| formula | symmetry | system | measured | functional | theoretical band gap E_g [eV] |
|---|---|---|---|---|---|
| trigonal Se | No. 154 | external pressure of 1.5 GPa | Se (grey (trigonal), P3121) at ambient pressure: band gap 1.8 eV | DFT-LDA | 0.2 |
| ordered Cd0.5Hg0.5Se | No. 8 | - | - | GGA-PBEsol | 0.0 |
| YGa3N4 (yttrium gallium nitride) | No. 6 | at the lattice parameters of InGa3N4 | - | HSE06@PBE | 2.6 |
| w-BN | No. 186 | [0001] axis strained uniaxially by +3% | unstrained BN (hexagonal (hBN), P63/mmc): optical gap 5.9 eV (electron energy loss spectroscopy) | HSE06@PBE | 6.5 |
| wurtzite AlSb | - | - | AlSb (F-43m): band gap 1.63 eV (300 K) | AM05 | 1.1 |
| NbSSe | - | nanosheet | - | AM05 | 0.0 |
| fluorite-type SrF2 | - | - | - | HSE | 8.9 |
| cubic SnTiO3 | - | - | SnTiO3 (R-3): band gap 1.82 eV (powder, diffuse reflectance) | HSEsol | 2.0 |